{"compound": "Zn6S5Se", "space_group": "P-4m2", "system": "+1.5% uniaxial strain along [110]", "method": "PET-OMat-S (machine-learned potential)", "volume [Å³ per atom]": 21}
{"compound": "SrPb", "space_group": "Cmcm", "method": "GGA-PBE", "volume [Å³ per atom]": 37, "experimental value": "volume 35.66 Å³/atom (diffraction)"}